Within DFT (PBEsol), SZO in Imma is found to have a density of 5.507 g/cm³, a mean distance to the nearest neighbour of 2.166 Å, a lattice constant a of 5.790 Å, a lattice constant b of 8.131 Å, a lattice constant c of 5.811 Å and a shortest distance from Zr to another atom of 2.084 Å. Measurements on SrZrO3 (Pnma) find a density of 5.48 g/cm³. zinc germanium nitride in P-6m2 was studied in r2SCAN+D3(BJ), where its density equals 5.429 g/cm³, its mean distance to the nearest neighbour equals 1.865 Å, its lattice constant a equals 3.230 Å, its lattice constant c equals 5.620 Å and its mean distance from the Ge site to its 3 nearest neighbours equals 1.865 Å. Within DFT (PBE), Mg3CdF8 in Pm-3m is found to have a density of 4.141 g/cm³, a mean distance to the nearest neighbour of 2.206 Å, a lattice constant a of 5.133 Å and a mean distance from the Mg site to its 8 nearest neighbours of 2.197 Å. Within DFT (PBEsol), fcc copper is found to have a density of 9.337 g/cm³, a mean distance to the nearest neighbour of 2.519 Å, a lattice constant a of 3.562 Å and a mean distance from the Cu site to its 12 nearest neighbours of 2.519 Å. As measured, it has a density of 8.96 g/cm³ (fc cubic, 293 K) and a = 3.61 Å (fcc, 298 K). PdSnSb2 in R3m was studied in DFT-LDA, where its density equals 6.652 g/cm³, its mean distance to the nearest neighbour equals 2.628 Å, its lattice constant a equals 4.207 Å, its lattice constant c equals 22.90 Å and its mean distance from the Pd site to its 4 nearest neighbours equals 2.569 Å. Within DFT (PBEsol), Sn2CSi in P-4m2 is found to have a density of 5.482 g/cm³, a mean distance to the nearest neighbour of 2.333 Å, a lattice constant a of 3.881 Å, a lattice constant c of 5.582 Å and a mean distance from the C site to its 4 nearest neighbours of 2.270 Å. Within PBE+D3(BJ), GeSSe in P3m1 is found to have a density of 4.904 g/cm³, a mean distance to the nearest neighbour of 2.494 Å, a lattice constant a of 3.498 Å, a lattice constant c of 11.73 Å and a mean distance from the Ge site to its 6 nearest neighbours of 2.494 Å. In experiments on GeSSe (α), the density is 4 g/cm³. Within DFT-LDA, TiNiIn in Amm2 is found to have a density of 7.837 g/cm³, a mean distance to the nearest neighbour of 2.466 Å, a lattice constant a of 8.294 Å, a lattice constant b of 5.304 Å, a lattice constant c of 8.530 Å and a mean distance from the In site to its 12 nearest neighbours of 2.865 Å. WVN2 in P3m1 was studied in DFT-LDA, where its density equals 9.996 g/cm³, its mean distance to the nearest neighbour equals 1.876 Å, its lattice constant a equals 2.976 Å, its lattice constant c equals 5.693 Å and its mean distance from the V site to its 4 nearest neighbours equals 1.854 Å. lutetium tantalate in P2_1 was studied in DFT (PBE), where its density equals 9.731 g/cm³, its mean distance to the nearest neighbour equals 2.043 Å, its lattice constant a equals 5.164 Å, its lattice constant b equals 5.196 Å, its lattice constant c equals 5.401 Å and its β of the conventional cell equals 98.58 °. In experiments on LuTaO4 (phase not stated), the density is 9.75 g/cm³. Ni2GeSi in P2_1 was studied in DFT (PBE), where its density equals 7.275 g/cm³, its mean distance to the nearest neighbour equals 2.376 Å, its lattice constant a equals 4.652 Å, its lattice constant b equals 4.554 Å, its lattice constant c equals 4.703 Å and its β of the conventional cell equals 91.97 °. Within DFT (PBE), InGa4P5 in R3m is found to have a density of 4.150 g/cm³, a mean distance to the nearest neighbour of 2.397 Å, a lattice constant a of 3.956 Å, a lattice constant c of 48.60 Å and a mean distance from the P site to its 4 nearest neighbours of 2.426 Å. YInGaN3 in C2/m was studied in DFT (PBEsol), where its density equals 7.093 g/cm³, its mean distance to the nearest neighbour equals 2.185 Å, its lattice constant a equals 14.18 Å, its lattice constant b equals 3.313 Å, its lattice constant c equals 6.487 Å and its β of the conventional cell equals 104.1 °. Within DFT (PBEsol), fluorite calcium fluoride (biaxially strained by +1% in the (001) plane) is found to have a density of 3.199 g/cm³, a mean distance to the nearest neighbour of 2.361 Å, a shortest distance from Ca to its first shell of neighbours of 2.361 Å, a longest distance from Ca to its first shell of neighbours of 2.361 Å and a strain normal to the (001) plane of -0.565 %. Experimentally, unstrained CaF2 (cubic, Fm-3m) has a density of 3.18 g/cm³ (293 K). Zr4ZnPbC2 in P-6m2 was studied in DFT (PBE), where its density equals 7.668 g/cm³, its mean distance to the nearest neighbour equals 2.502 Å, its lattice constant a equals 3.359 Å, its lattice constant c equals 14.66 Å and its mean distance from the Zr site to its 3 nearest neighbours equals 2.303 Å. PbSnS2 in R-3m was studied in DFT (PBEsol), where its density equals 6.587 g/cm³, its mean distance to the nearest neighbour equals 2.891 Å, its lattice constant a equals 4.110 Å, its lattice constant c equals 20.16 Å and its mean distance from the S site to its 6 nearest neighbours equals 2.908 Å. Experimentally, PbSnS2 (teallite, Pnma) has a density of 6.36 g/cm³. Within DFT (PBE), Ga3NPAs in P3m1 is found to have a density of 4.879 g/cm³, a mean distance to the nearest neighbour of 2.198 Å, a lattice constant a of 3.744 Å, a lattice constant c of 9.226 Å and a mean distance from the Ga site to its first shell of neighbours of 2.273 Å. ZrGe2SiO8 in C2/m was studied in DFT (PBEsol), where its density equals 5.564 g/cm³, its mean distance to the nearest neighbour equals 1.849 Å, its lattice constant a equals 8.776 Å, its lattice constant b equals 5.952 Å, its lattice constant c equals 4.488 Å and its β of the conventional cell equals 91.97 °. Within DFT (PBEsol), BAl5N6 in P3m1 is found to have a density of 3.262 g/cm³, a mean distance to the nearest neighbour of 1.807 Å, a lattice constant a of 3.022 Å, a lattice constant c of 14.79 Å and a mean distance from the B site to its 4 nearest neighbours of 1.745 Å. Re3Mn3Sn2 in Pm was studied in DFT-LDA, where its density equals 14.07 g/cm³, its mean distance to the nearest neighbour equals 2.512 Å, its lattice constant a equals 5.258 Å, its lattice constant b equals 4.146 Å, its lattice constant c equals 5.385 Å and its β of the conventional cell equals 104.9 °. Within DFT (PBEsol), YScN2 in R-3m is found to have a density of 5.281 g/cm³ and a mean distance to the nearest neighbour of 2.313 Å. LaPtSi in I41md was studied in DFT-LDA, where its density equals 9.428 g/cm³, its mean distance to the nearest neighbour equals 2.655 Å, its lattice constant a equals 4.212 Å, its lattice constant c equals 14.38 Å and its mean distance from the Pt site to its 3 nearest neighbours equals 2.414 Å. Experimentally, it has a = 4.247, c = 14.515 Å (powder XRD). FePd2PtNi4 in P4mm was studied in DFT (PBE), where its density equals 11.29 g/cm³, its mean distance to the nearest neighbour equals 2.542 Å, its lattice constant a equals 3.749 Å, its lattice constant c equals 7.310 Å and its mean distance from the Pd site to its 12 nearest neighbours equals 2.690 Å. Within PBE+D3(BJ), InB3N4 in Pmm2 is found to have a density of 3.700 g/cm³, a mean distance to the nearest neighbour of 1.509 Å, a lattice constant a of 2.670 Å, a lattice constant b of 6.519 Å, a lattice constant c of 5.242 Å and a mean distance from the In site to its 3 nearest neighbours of 1.913 Å. Within rev-vdW-DF2, Ge2Ga2S5 in P-3m1 is found to have a density of 4.241 g/cm³, a mean distance to the nearest neighbour of 2.526 Å, a lattice constant a of 3.661 Å, a lattice constant c of 15.01 Å and a mean distance from the S site to its first shell of neighbours of 2.600 Å. cubic potassium niobate was studied in DFT (PBEsol), where its density equals 4.718 g/cm³, its mean distance to the nearest neighbour equals 2.158 Å, its lattice constant a equals 3.987 Å and its shortest distance from Nb to another atom equals 1.993 Å. Measurements on it find a density of 4.634 g/cm³ (cubic perovskite, calculated from crystal structure) and a = 4.023 Å (cubic). LaFeSi in I4_1md was studied in DFT (PBE), where its density equals 5.932 g/cm³, its mean distance to the nearest neighbour equals 2.626 Å, its lattice constant a equals 4.209 Å, its lattice constant c equals 14.09 Å and its mean distance from the Fe site to its 3 nearest neighbours equals 2.389 Å. Within r2SCAN meta-GGA, YScGaN3 in C2/m is found to have a density of 5.636 g/cm³, a mean distance to the nearest neighbour of 2.111 Å, a lattice constant a of 10.86 Å, a lattice constant b of 3.313 Å, a lattice constant c of 8.848 Å and a β of the conventional cell of 114.6 °. SrPbHf2O6 in P4/mmm was studied in DFT (PBEsol), where its density equals 9.002 g/cm³, its mean distance to the nearest neighbour equals 2.216 Å, its lattice constant a equals 4.100 Å, its lattice constant c equals 8.205 Å and its mean distance from the Hf site to its 6 nearest neighbours equals 2.051 Å. Within DFT (PBEsol), TiTaCN in P3m1 is found to have a density of 10.06 g/cm³, a mean distance to the nearest neighbour of 2.190 Å, a lattice constant a of 2.960 Å, a lattice constant c of 5.542 Å and a mean distance from the Ta site to its 6 nearest neighbours of 2.214 Å. Li2PdGa in F-43m was studied in DFT (PBEsol), where its density equals 5.742 g/cm³, its mean distance to the nearest neighbour equals 2.613 Å, its lattice constant a equals 6.035 Å and its mean distance from the Pd site to its 8 nearest neighbours equals 2.613 Å. CrVCN in P4/mmm was studied in DFT (PBEsol), where its density equals 6.378 g/cm³, its mean distance to the nearest neighbour equals 2.025 Å, its lattice constant a equals 2.863 Å, its lattice constant c equals 4.094 Å and its mean distance from the V site to its 6 nearest neighbours equals 2.032 Å.